Calculated properties

Crystal & Space group & System & Functional & Remark & Result & observed \\
\hline
CuO2F2 & C2/m & - & sX-LDA & doubtful: the cells may be in different spin or electronic states, so their differences needn't come from the stated change & computed widest band gap in the vicinity of the Fermi level 6.029 eV; computed energy gap between occupied and unoccupied states 6.029 eV & - \\
CaHfN$_{2}$ & #166 & - & LDA & - & computed widest band gap in the vicinity of the Fermi level 0.424 eV; computed energy gap between occupied and unoccupied states 0.424 eV & - \\
germanium diarsenide & - & neutral V$_{\mathrm{As}}$ defect (site 4 of 4) in a sheet, 48-atom simulation cell & HSE06 & - & computed widest band gap in the vicinity of the Fermi level 0.812 eV; computed energy gap between occupied and unoccupied states 0.812 eV; total spin magnetic moment of the cell 1 Bohr magnetons; maximum local spin moment 0.226 Bohr magnetons & - \\
GeN$_{4}$SnZn$_{2}$ & #31 & - & B3LYP & - & computed widest band gap in the vicinity of the Fermi level 2.175 eV; computed energy gap between occupied and unoccupied states 2.175 eV & - \\
BiCl$_{6}$Li$_{2}$Tl & #148 & neutral Tl$_{\mathrm{i}}$ defect, 30-atom simulation cell & HSE06 & - & computed widest band gap in the vicinity of the Fermi level 2.141 eV; computed energy gap between occupied and unoccupied states 1.555 eV; total spin magnetic moment of the cell 1 Bohr magnetons; maximum local spin moment 0.385 Bohr magnetons & - \\
chalcopyrite copper aluminium ditelluride & - & Ga$_{\mathrm{Cu}}$ defect, substitution level 1/10 & HSE06 & - & computed widest band gap in the vicinity of the Fermi level 1.382 eV; computed energy gap between occupied and unoccupied states 1.382 eV & undoped CuAlTe2 (I-42d): band gap 2.18 eV (single crystal, 80 K, absorption edge from transmission and reflection) \\
BaCuAsS4 & I-4 & - & HSE06 & - & computed widest band gap in the vicinity of the Fermi level 2.184 eV; computed energy gap between occupied and unoccupied states 2.184 eV & - \\
Cd$_{6}$Mg$_{2}$S$_{3}$Se$_{5}$ & #8 & Au$_{\mathrm{Mg}}$ defect (site 1 of 2), substitution level 1/4 & r2SCAN+D3(BJ)-ATM & doubtful: the moment doesn't fit the electron count, so bands are partly filled on this k-mesh & computed widest band gap in the vicinity of the Fermi level 1.050 eV; computed energy gap between occupied and unoccupied states 0.000 eV & - \\
Bi$_{2}$F$_{8}$Ni & - & neutral V$_{\mathrm{Bi}}$ defect in a sheet, 33-atom simulation cell & HISS & doubtful & computed widest band gap in the vicinity of the Fermi level 3.499 eV & - \\
Cd2SnO4 & Pbam & - & AM05 & - & computed widest band gap in the vicinity of the Fermi level 0.572 eV; computed energy gap between occupied and unoccupied states 0.572 eV & - \\
AlCu$_{2}$GaSe$_{4}$ & #121 & Bi$_{\mathrm{Se}}$ defect, substitution level 1/16 & HSE06 & doubtful & computed widest band gap in the vicinity of the Fermi level 0.235 eV & undoped CuAl0.5Ga0.5Se2 (alloy): band gap 2.21 eV (single crystal, 10 K, from A exciton series, wavelength-modulated reflectivity) \\
In$_6$GaAlN$_8$ & #8 & neutral V$_\text{In}$ (site 6 of 6), calculated in a cell of 32 atoms & HSE06 & - & computed widest band gap in the vicinity of the Fermi level 0.639 eV; computed energy gap between occupied and unoccupied states 0.639 eV; total spin magnetic moment of the cell 3 Bohr magnetons; maximum local spin moment 0.699 Bohr magnetons & - \\